First-principles data

CaGaGePd2 (100) in P4/nmm (4.2 Å thin film) was studied in r2SCAN+rVV10+SOC (remark: doubtful: it includes the strain energy of another functional's geometry), where its γ_surf equals 1.2 J m-2. AlMg2NaSe4 in I-42m was studied in PBEsol, where its atomic volume equals 26 Å^3/atom. Within PBEsol, AlTa2W (110) in P4/mmm (4.7 Å thin film) is found to have a WF of 4.9 eV. Within PBEsol, Ag2KPSe4 (100) in I-42m (10.3 Å thin film) is found to have a γ_surf of 0.2 J m-2. A two-dimensional structure of Hf2NbTe2 in I4/mmm (thickness 1 layer) was studied in rev-vdW-DF2, where its formation enthalpy equals -0.5 eV atom⁻¹. Within HSE06, YBiO3 in C2/c is found to have a calculated largest spacing between adjacent energy levels near the Fermi level of 4.322 eV and a calculated gap between the highest occupied and lowest unoccupied levels of 4.322 eV. As measured, YBiO3 (defective fluorite-type cubic, Fm-3m) has a smallest direct gap of 3.6 eV (film, spectroscopic ellipsometry and optical transmission). Within SOGGA11, N_i⁰ in InIr2Ti in P4/mmm (periodic cell with 32 atoms) is found to have a mean density of states in a window of roughly ±0.4 eV centred on EF of 0.425 states/eV per atom. Within mBEEF, SrCaSe2S2 in Pnc2 is found to have an orientationally averaged effective hole mass (harmonic average) of 0.525 m0 and a mixing enthalpy with respect to P4/nbm SrCaSe4 and P4/nbm SrCaS4 of 13.15 meV atom⁻¹. Within GAM, Co_Ti in Ruddlesden–Popper O7Sr3Ti2 in I4/mmm (site fraction 1/4) (remark: doubtful: the moment doesn't fit the electron count, so bands are partly filled on this k-mesh) is found to have a net spin magnetic moment per cell of 1.128 μ_B and a maximum local spin moment of 0.960 μ_B. Within PBEsol, Na_Zr in zirconium(IV) oxide (ZrO2) in P42/nmc (site fraction 1/8) is found to have a net spin magnetic moment per cell of 3 μ_B and a maximum local spin moment of 0.225 μ_B. Within optB88-vdW, BIrNSr (100) in P4/nmm (5.6 Å thin film) (remark: doubtful: it includes the strain energy of another functional's geometry) is found to have a γ_surf of 1.8 J m-2. V_S⁰ (site 2 of 2) in La4PtS2Se in P2/m (periodic cell with 32 atoms) was studied in r²SCAN, where its mean density of states in a window of roughly ±0.4 eV centred on EF equals 0.749 states/eV per atom. Within v2-sregTM, Zr substituting for Ti (next to 12 Co, 2 Ta and 2 Ti) in Ti2TaMoCo8 in Pmm2 (1 in 4) (remark: doubtful) is found to have a net spin magnetic moment per cell of 8.667 μ_B. Au2Ba2Sn in C2/m was studied in r²SCAN, where its mean density of states in a window of roughly ±0.4 eV centred on EF equals 0.362 states/eV per atom. IO2PbSb in Cmcm was studied in PBEsol (remark: doubtful: two programs disagree under PBEsol), where its average electron effective mass equals 0.41 m0. W_V in B6MoV2 in P6/mmm (site fraction 1/6) was studied in PBEsol, where its a equals 5.234 Å, its unit cell dimension c equals 3.081 Å, its mean dopant-site bond length (CN = 12) equals 2.351 Å and its ΔV_atom/V_atom equals 1.414 %. Within MACE-MPA-0 (machine-learned potential), Fe5Mn3 in Pmm2 is found to have a formation enthalpy of 0.0 eV atom⁻¹. The (100) surface of CoPd2 in C2/m (9.7 Å film) was studied in r²SCAN, where its ⟨dNN⟩ equals 2.522 Å, its vertical distance between the film's topmost and bottommost nuclei equals 9.062 Å and its shortest interatomic contact equals 2.472 Å. B7N5P2 in R3m was studied in r²SCAN, where its a equals 2.741 Å and its unit cell dimension c equals 47.93 Å. Within r²SCAN, Te substituting for Sb in Sr4PSbI2 in P2/m (1 in 4) is found to have an a of 8.141 Å, a unit-cell parameter b of 4.663 Å, a unit cell dimension c of 8.267 Å, a mean dopant-site bond length (CN = 6) of 3.267 Å and a ΔV_atom/V_atom of -1.309 %. Within GAM, Au2Pt (11-20) in P-3m1 (4.3 Å thin film) is found to have a calculated band gap of 0.0 eV. Mg2ScZn (110) in P4mm (8.9 Å thin film) was studied in r²SCAN (remark: doubtful), where its mean density of states in a window of roughly ±0.2 eV centred on EF equals 0.706 states/eV per atom. Within mBEEF, V_Se⁰ in Ag2BaInSe4 in I-42m (periodic cell with 32 atoms) is found to have a mean density of states in a window of roughly ±0.4 eV centred on EF of 0.201 states/eV per atom. Within PBEsol, a neutral O vacancy (site 2 of 3) in BaSrSiO4 in P21/m (56-atom cell) is found to have a calculated largest spacing between adjacent energy levels near the Fermi level of 2.961 eV and a calculated gap between the highest occupied and lowest unoccupied levels of 2.961 eV. Within r²SCAN, In substituting for Cu in La2CuO4 in Cmce (1 in 4) is found to have a mean density of states in a window of roughly ±0.4 eV centred on EF of 0.089 states/eV per atom. AlCu2Eu in C2/m was studied in PBEsol, where its calculated band gap equals 0.0 eV. Within PBEsol+D3, AgAs2Na5 in C2/m is found to have an atomic volume of 23 Å^3/atom. Within MGGAC, the (100) surface of Nb5Co in Cmmm (9.1 Å film) is found to have a mean density of states in a window of roughly ±0.2 eV centred on EF of 1.109 states/eV per atom. Au_Ba⁰ in Au4BaPd2 in I4/mmm (periodic cell with 28 atoms) was studied in r²SCAN, where its average outward movement of the atoms coordinating the defect site equals -0.049 Å and its largest atomic shift in the host crystal equals 0.313 Å. La3Pt2NiIn3 in P-62m was studied in PET-OMat-S (machine-learned potential), where its atomic volume equals 24 Å^3/atom. Within r2SCAN+D3(BJ)-ATM, the (110) surface of Sr3CaS4 in P4/mmm (11.8 Å film) is found to have a γ_surf of 0.5 J m-2. Cd_Au in Au2CaIn in Fm-3m (site fraction 1/16) was studied in LDA, where its mean density of states in a window of roughly ±0.4 eV centred on EF equals 0.371 states/eV per atom.